When HfTaN3 (space group Cmcm) is calculated with r²SCAN, the net spin moment is 0.00 μB/atom.

When BaPb2TeO6 (space group R3) is calculated with r2SCANh, the net spin moment is 0.00 μB/atom.

We ran r²SCAN on yttrium beryllium boride (YBeB2) (space group Pbam) and found that its net spin moment is 0.00 μB/atom.

We ran GGA-PBE on lanthanum cobalt arsenide (LaCo2As2) (space group I4/mmm) and found that its net spin moment is 0.33 μB/atom. Experimentally, LaCo2As2 (I4/mmm) has a saturation moment per atom of 0.2 μB (single crystal, 2 K, magnetization against field).

We ran r2SCAN+U+rVV10 on tungsten rhenium chloride (WReCl7) (space group C2/m) and found that its net spin moment is 0.00 μB/atom.

We ran rev-vdW-DF2 on potassium telluride (KTe3) (space group Cmcm) and found that its net spin moment is 0.00 μB/atom.

We ran HSE06 on potassium silver gold selenide (KAgAu2Se2) (space group P2/c) and found that its net spin moment is 0.00 μB/atom.

We ran r²SCAN on scandium titanium selenide (ScTi2Se4) (space group C2/m) and found that its net spin moment is 0.33 μB/atom.

When lanthanum platinum oxide (LaPt3O6) (space group Cmmm) is calculated with r²SCAN (remark: the magnetic order is undecided), the net spin moment is 0.04 μB/atom.

When Mg4Sb2S (space group R3m) is calculated with r²SCAN, the net spin moment is 0.00 μB/atom.

When nickel manganese vanadium oxide (NiMnVO4) (space group Imma) is calculated with r2SCAN+U, the net spin moment is 0.00 μB/atom.

When BaLaDyMgSeS4 (space group Cmc2_1) is calculated with GGA-PBE (remark: 4f moments left out), the net spin moment is 0.00 μB/atom.

We ran r²SCAN on Ag3SbS4 (space group P-43m) and found that its net spin moment is 0.00 μB/atom.

We ran r²SCAN on Rb2TaF7 (space group Pmmn) and found that its net spin moment is 0.00 μB/atom.

We ran r²SCAN on palladium zinc silicide (Pd6ZnSi2) (space group P-62m) and found that its net spin moment is 0.00 μB/atom.

When Ca2FeTeCl4 (space group P-3m1) is calculated with r2SCAN+U+rVV10, the net spin moment is 0.00 μB/atom.

When francium lithium chloride (FrLiCl2) (space group I-4m2) is calculated with r2SCAN+rVV10, the net spin moment is 0.00 μB/atom.

We ran GGA-PBE on Si2H3 (space group Cmce) and found that its net spin moment is 0.00 μB/atom.

We ran r2SCAN+rVV10 on sodium tantalum chloride (NaTaCl6) (space group P-31c) and found that its net spin moment is 0.00 μB/atom.

We ran GGA-PBE on gadolinium scandium silicide (GdScSi2) (space group Pmn2_1) and found that its net spin moment is 0.00 μB/atom.

We ran r²SCAN on RhIrBe2 intermetallic (space group I4/mmm) and found that its net spin moment is 0.00 μB/atom.

When NbW3B4 (space group P4/mmm) is calculated with r²SCAN, the net spin moment is 0.00 μB/atom.

When CdGa4Sb4Te (space group Cm) is calculated with r2SCAN+rVV10, the net spin moment is 0.00 μB/atom.

When thallium lanthanum oxide (TlLaO2) (space group P-3m1) is calculated with r2SCAN+rVV10, the net spin moment is 0.00 μB/atom.

When Gd3Ni3Bi4 intermetallic (space group I-43d) is calculated with GGA-PBE, the net spin moment is 0.70 μB/atom.

We ran r²SCAN on LuTl (space group Pm-3m) and found that its net spin moment is 0.00 μB/atom.

When iron antimonide (FeSb) (space group Cmcm) is calculated with r²SCAN, the net spin moment is 0.00 μB/atom.

We ran r²SCAN on Ni3TeO6-type Mn2FeWO6 and found that its net spin moment is 0.00 μB/atom.

When NbCI (space group Pmmn) is calculated with r2SCAN+rVV10, the net spin moment is 0.00 μB/atom.

When TmAu2 (space group Imma) is calculated with GGA-PBE (remark: 4f moments left out), the net spin moment is 0.00 μB/atom.

We ran r²SCAN on protactinium silicide (PaSi2) (space group P6/mmm) and found that its net spin moment is 0.00 μB/atom.

When potassium mercury scandium oxide (KHgScO3) (space group P-1) is calculated with r²SCAN, the net spin moment is 0.00 μB/atom.